Computed values

Q: What does DFT (PBEsol) give for MgNiO2 [#12] (remark: not the ground state)?
A: The volume is 9 Å³ per atom.

In experiments on Zr2Ni (I4/mcm), the formation enthalpy is -112 kJ/mol, or -0.386 eV/atom (powder, calorimetry).
Task: estimate the WC result for Zr2Ni [#140] (remark: doubtful: it includes the strain energy of another functional's geometry).
Answer: formation energy -0.3 eV per atom

Task: estimate the revPBE result for NaBr [#221].
Answer: elastic constant C11 57.36 GPa, elastic constant C12 0.00 GPa and elastic constant C44 -2.05 GPa

Q: What does DFT (LDA) give for Ag5F3Cl2 [#166] (at 3 GPa)?
A: The density of states within about 0.2 eV of the Fermi level is 0.227 states/eV per atom.

Task: estimate the DFT (PBEsol) result for Cd3MnO4 [#221] (-4.5% uniaxial strain along [001]).
Answer: density of states within about 0.4 eV of the Fermi level 0.067 states/eV per atom, largest spin moment on one atom 4.380 μB, energy relative to the unstrained cell 12.12 meV/atom and uniaxial stress, positive in tension -7.251 GPa

Task: estimate the DFT (PBEsol) result for TiMoCo6 [#187].
Answer: density of states within about 0.2 eV of the Fermi level 0.895 states/eV per atom

Task: estimate the DFT (PBE) result for Si4GeSn3 [#8].
Answer: volume 26 Å³ per atom

Q: What does DFT (LDA) give for Ga3Al3Sb3Bi2As [#8] (at 4.5 GPa)?
A: The hole mass (harmonic mean over directions) is 0.140 m_e.

Task: estimate the DFT (PBEsol) result for Sn2Pb3CGe4 [#160].
Answer: formation energy 0.5 eV per atom

Q: What does DFT (PBEsol) give for Li2TaNbO6 [#148] (+2% biaxial strain in the (0001) plane)?
A: The energy relative to the unstrained cell is 5.690 meV/atom and the mean in-plane stress, positive in tension is 4.632 GPa.

Q: What does DFT (PBE) give for HfPdSe4 [#10]?
A: The density of states within about 0.2 eV of the Fermi level is 0.229 states/eV per atom.

Q: What does DFT (PBE) give for CoFe [#156]?
A: The formation energy is 0.1 eV per atom.

Q: What does DFT (PBEsol) give for NbW3CN3 [#8]?
A: The density is 11.88 g/cm³, the mean distance to the nearest neighbour is 1.971 Å, the lattice constant a is 13.21 Å, the lattice constant b is 3.035 Å, the lattice constant c is 5.316 Å and the β of the conventional cell is 113.6 °.

Task: estimate the PET-OMat-S (machine-learned potential) result for MnWF6 [#148].
Answer: lowest optical phonon at the zone centre (negative if imaginary) 63.27 cm⁻¹

Q: What does DFT (PBEsol) give for Ag9In5 [P3m1]?
A: The computed band gap is 0.0 eV.

Q: What does PBEsol+D3(BJ) give for K4SnS4 [#215] (+1.5% biaxial strain in the (001) plane) (remark: doubtful)?
A: The hole mass (harmonic mean over directions) is 5.657 m_e.